Computed values

SnSi3C4 [P-43m], -1% [111] uniaxial strain
functional: PBE
elastic strain energy: 1.553 meV atom⁻¹
σ_uniaxial (tensile > 0): -4.240 GPa

PbCl2 (lead chloride) [P63mc]
functional: rVV10
calculated lowest direct bandgap: 3.541 eV
measured: PbCl2 (orthorhombic, Pnma): band gap 4.88 eV (298 K)

CuCo2Pd [P4mm]
functional: PBE
near-Fermi-level density of states (DOS, window half-width ≈ 0.2 eV): 0.901 states/eV per atom
average Fermi velocity: 3.252 10⁵ m/s
spin polarization near E_F: -60.96 %
largest single-site spin moment (m_max): 1.785 Bohr magnetons

Hf4ZrN5 [R-3m], under 15 GPa
functional: PET-MAD-S 1.6 (machine-learned potential)
atomic volume: 11.1 Å³/atom

CaMnN2 [P63/mmc], +1% biaxial strain in the (11-20) plane
functional: PBE
largest single-site spin moment (m_max): 2.859 Bohr magnetons
elastic strain energy: 2.303 meV atom⁻¹
direction-averaged in-plane stress σ_ip (positive for tension): 3.605 GPa

Ti2CN [Pmm2], under biaxial strain of +2.4% in the (100) plane
functional: PBE
near-Fermi-level density of states (DOS, window half-width ≈ 0.2 eV): 0.762 states/eV per atom
average Fermi velocity: 2.141 10⁵ m/s
elastic strain energy: 17.76 meV atom⁻¹
direction-averaged in-plane stress σ_ip (positive for tension): 10.86 GPa

CaCdI4 [C2/m]
functional: HSEsol
calculated VBM–CBM gap: 3.23 eV

PtS2 (platinum disulfide) [P-3m1]
functional: GFN1-xTB (tight binding)
atomic volume: 16.1 Å³/atom
measured: volume 18.26 Å³/atom (diffraction)

GaAlSb2 [P3m1], uniaxial strain ∥ [11-20]: +1.5%, transverse dimensions constant
functional: PBE0@PBE
calculated lowest direct bandgap: 1.427 eV

MgCdZn2O4 [Pm]
functional: PBE
E_form: -1.62 eV/atom

Cs3TaO8 [I-42m], under biaxial strain of +1.5% in the (110) plane
functional: r2SCAN
elastic strain energy: 0.660 meV atom⁻¹
direction-averaged in-plane stress σ_ip (positive for tension): 0.560 GPa

HfMoN2 [P-6m2]
functional: PET-OMAD-S (machine-learned potential)
atomic volume: 10.5 Å³/atom

MgTiCo6C2 [P4/mmm], +2% [100] uniaxial strain
functional: PBEsol
atomic volume: 10.4 Å³/atom

tetragonal BaTiO3 [P4mm], +1.6% biaxial strain in the (100) plane
functional: r2SCAN+D3(BJ)
min. optical phonon freq. at Γ (imag. as negative): -199.7 cm^-1

WMoO6 [Pmma]
functional: rSCAN
remark: doubtful: it includes the strain energy of another functional's geometry
E_form: -2.18 eV/atom

Sn3S4Se2, sheet
functional: HSE06
IP: 6.71 eV